## KCdCl2Br in P4/mmm
GAM results
theoretical E_g: 1.8 eV

## PdInO2 in R-3m
GGA-PBEsol results
theoretical E_g: 0.0 eV

## Cd4MgZnSe5Te in Cm, -1% biaxial strain in the (001) plane
r²SCAN0+SOC results
theoretical E_g: 2.5 eV

## BaCuBSe3 in C2/m, P = 6 GPa
DD-r²SCANH results
theoretical E_g: 1.5 eV

## WOBr2I2 in C2/m
DFT-LDA results
theoretical E_g: 0.0 eV

## InSbGeTe4 in R3m
HSE results
theoretical E_g: 0.5 eV

## SrPdAg4 in P-6m2, at the lattice parameters of SrPdCu4
r²SCAN results
theoretical E_g: 0.0 eV

## ZrTaGa in Imma
HSE results
theoretical E_g: 0.0 eV

## Cu3TaSe2Te2 in Cmm2
r²SCANh results
theoretical E_g: 1.9 eV

## BeCd2ZnS4 in R3m, uniaxial [11-20] strain of +1.2%
LAK results
theoretical E_g: 2.4 eV

## VPd2Ag in P4/mmm
optPBE-vdW results
theoretical E_g: 0.0 eV

## NbZrN in P4/nmm
HSE results
theoretical E_g: 0.0 eV

## Al2BSb3 in I-4m2
HSE results
theoretical E_g: 0.7 eV

## K2NaPO4 in I-4, at the lattice parameters of K2NaSbO4
RS-DDH results
theoretical E_g: 7.2 eV

## SnVAsO6 in P312
HSE results
remark: not the ground state; doubtful
theoretical E_g: 1.1 eV

## CdZnSe2 in I-42d
M06 results
theoretical E_g: 2.4 eV
expt.: CdZnSe2 (alloy, F-43m): band gap 2.1 eV (experimental value quoted from Adachi's 2009 compilation)

## Pt3Cd in Pm-3m, at the lattice parameters of Pt3Ag
HSE results
theoretical E_g: 0.0 eV

## Nb6TiPt in Pm-3
HSE results
theoretical E_g: 0.0 eV

## H2AsPZrO6 in P3
r²SCAN+D3(BJ) results
theoretical E_g: 5.4 eV

## Mn2OsSi in Pmmm, under biaxial strain of +2.4% in the (100) plane
r²SCAN results
theoretical E_g: 0.0 eV

## CaLaCoCu in Amm2, at the lattice parameters of CaLaIrCu
AM05 results
theoretical E_g: 0.0 eV

## CV2 in P-3m1, uniaxial [0001] strain of +2%
HSE results
theoretical E_g: 0.0 eV
expt.: unstrained VC0.5 (alloy, orthorhombic, Pbcn): band gap 0 eV (a metal, no gap)

## BeTe in P42/mnm
DSH results
theoretical E_g: 3.0 eV
expt.: BeTe (F-43m): band gap 2.8 eV

## Na7NbO6 in R3
DD-RSH-CAM results
theoretical E_g: 6.3 eV

## Ga6PAs5 in C222
DFT-LDA results
theoretical E_g: 0.6 eV

## Ir2Cu2Pd in C2/m
HSE results
theoretical E_g: 0.0 eV

## MgZnTe2 in Pmc2_1, under biaxial strain of -2.4% in the (100) plane
HSE results
theoretical E_g: 2.5 eV

## orthorhombic silicon(IV) sulfide, +5.4% shear deformation between [100] and [010]
HSE06+D3(BJ) results
theoretical E_g: 3.8 eV

## LaLuCu2O2Se2 in P4mm, +2% (100) biaxial strain, out-of-plane dimension fixed
HSE results
theoretical E_g: 1.9 eV

## Pb7Sn3 in C2/m, at the lattice parameters of In7Sn3
HSE results
theoretical E_g: 0.0 eV

## Zr2CrAu in Fm-3m
HSE12s results
theoretical E_g: 0.0 eV

## InAl3Sb4 in Pmm2, +0.8% uniaxial strain along [100]
PBE0 results
theoretical E_g: 2.1 eV